DFT-PBEsol predicts that the (001) surface of BaAgI3 [C2/m] (15.2 Å film) has a calculated minimum vertical band gap of 2.649 eV.
HISS+SOC predicts that the (100) orthorhombic ordered PbSe0.75Te0.25 surface [Imm2, No. 44] (6.2 Å thick) has a calculated minimum vertical band gap of 1.256 eV.
hybrid DFT (HSE06) gives the (11-20) trigonal SrCaCu2As2 surface [P-3m1, No. 164] (6.3 Å thick) a calculated minimum vertical band gap of 0.830 eV.
hybrid DFT (HSE06) gives the (010) surface of BaAsF [C2/m] (6.7 Å film) a calculated minimum vertical band gap of 1.027 eV.
DFT (r2SCAN) gives the (001) surface of SrOsO3 [C2/m] (8.2 Å film) a calculated minimum vertical band gap of 0.173 eV.
HISS predicts that the (100) orthorhombic K2PtSb2 surface [Cmcm, No. 63] (13.8 Å thick) (remark: doubtful: the cells may differ in a second way, such as a distortion that only some of them made, so their differences needn't come from the stated change) has a calculated minimum vertical band gap of 1.389 eV.
hybrid DFT (HSE06) predicts that the (10-10) trigonal Cs3ClBr2 surface [P-3m1, No. 164] (17.4 Å thick) has a calculated minimum vertical band gap of 4.585 eV.
r²SCAN+SOC gives the (100) surface of KTlS [P21/m] (16.7 Å film) a calculated minimum vertical band gap of 1.958 eV.
HSE12 predicts that the (010) surface of NaHgSe [C2/m] (10.7 Å film) has a calculated minimum vertical band gap of 2.801 eV.
hybrid DFT (HSE06) gives a (010) thin film of BeZnTe2 (approximately 8 Å in thickness, {11-20}-oriented with respect to the parent hexagonal axes) a calculated minimum vertical band gap of 3.225 eV.
HSE06+D3 predicts that a sheet of CaPS3 [R-3] (1 layer) has a calculated minimum vertical band gap of 4.009 eV.
optB88-vdW gives a sheet of Hf2S3Se [Pm] (2 layers) a calculated minimum vertical band gap of 1.036 eV.
hybrid DFT (HSE06) predicts that the (100) orthorhombic Sr2CeO4 surface [Pbam, No. 55] (9.1 Å thick) has a calculated minimum vertical band gap of 3.419 eV.
As measured, Cu2SiS3 (Cc) has a band gap of 2.56 eV (powder). MGGAC predicts that monoclinic Cu2SiS3 [Cc] has a calculated minimum vertical band gap of 2.070 eV.
DFT (r2SCAN) gives the (11-20) rhombohedral ordered MgSe0.5Te0.5 surface [R-3m, No. 166] (8.0 Å thick) a calculated minimum vertical band gap of 1.726 eV.
HSE06+D3 predicts that a nanosheet of monoclinic TeSe2 [C2, No. 5] (number of layers: 1) has a calculated minimum vertical band gap of 2.756 eV and a directionally averaged hole effective mass (harmonic mean) of 1.314 mₑ.